| Compound | Symmetry | System | Method | Remark | Result | experimental value |
|---|---|---|---|---|---|---|
| zirconium tungsten silicide (Zr2WSi2) | P4/mbm | - | rev-vdW-DF2 | - | density of states within about 0.2 eV of the Fermi level 0.342 states/eV per atom | - |
| silver uranium fluoride (Ag2UF6) | P-62m | - | HSE06 | - | volume 14.3 Å³ per atom | - |
| zirconium boride (Zr3B2) | P4/mbm | - | r2SCAN | - | density of states within about 0.2 eV of the Fermi level 1.012 states/eV per atom; shear modulus (Hill average) 76.96 GPa; Young's modulus (Hill average) 196.9 GPa; elastic constant C11 256.5 GPa; elastic constant C12 93.91 GPa; elastic constant C13 105.5 GPa | - |
| Cd3 Se3 Te2 Zn2 | R3m | at 4 GPa | HSE06 | - | calculated band gap 0.00 eV | - |
| magnesium scandium aluminum telluride (MgScAlTe4) | I-4 | -0.5% uniaxial strain along [110] | HSE06 | - | lattice constant c 12.65 Å; density 4.149 g/cm³; mean distance to the nearest neighbour 2.679 Å; shortest distance from Sc to its first shell of neighbours 2.799 Å; longest distance from Sc to its first shell of neighbours 2.801 Å; mean transverse strain 0.140 % | - |
| GaB5P6 | P3m1 | +3% biaxial strain in the (10-10) plane | GFN1-xTB (tight binding) | - | density of states within about 0.4 eV of the Fermi level 0.117 states/eV per atom; energy relative to the unstrained cell 22.80 meV/atom; mean in-plane stress, positive in tension 8.127 GPa | - |
| magnesium manganese nitride (Mg2MnN3) | P-1 | - | HSE06 | doubtful: the step to a band edge, which was taken from another method's bands, may not hold here | calculated band gap 2.04 eV | - |
| H8 Si1 | I-4m2 | at 0.5 GPa | vdW-DF-C09 | doubtful | mean electron effective mass 0.87 electron masses | - |
| CdZn3Se3Te | Ima2 | - | Stillinger-Weber (force field) | - | bulk modulus 67 GPa | - |
| Bi2 Ge3 Se6 | R3m | at 1 GPa | r2SCAN+rVV10 | - | change in volume -2.930 % | - |
| Al1 Bi1 Ga1 N1 | P3m1 | - | HSE06 | - | density of states within about 0.2 eV of the Fermi level 0.223 states/eV per atom | - |
| hexagonal molybdenum(IV) telluride | - | - | r2SCAN | doubtful: it includes the strain energy of another functional's geometry | formation energy -0.30 eV per atom | MoTe2 (P21/m): formation enthalpy = -84 kJ/mol (powder, 298.15 K, quoted from O'Hare and Hope) |
| La2 Na1 S1 Se3 Tl1 | C2/m | C2/m order with 50% unlike pairs | r2SCAN | - | volume 30.2 Å³ per atom | - |
| magnesium selenide | P63/mmc | - | rev-vdW-DF2 | - | calculated smallest direct gap 1.924 eV | MgSe (zincblende, F-43m): band gap = 4.0 eV |
| lead germanide (Pb3Ge7) | I-4m2 | - | r2SCAN+rVV10 | doubtful: it includes the strain energy of another functional's geometry | formation energy 0.18 eV per atom | - |
| ordered Mg0.5Cd0.5S | P4/mmm | - | MACE-MPA-0 (machine-learned potential) | - | volume 19.5 Å³ per atom | - |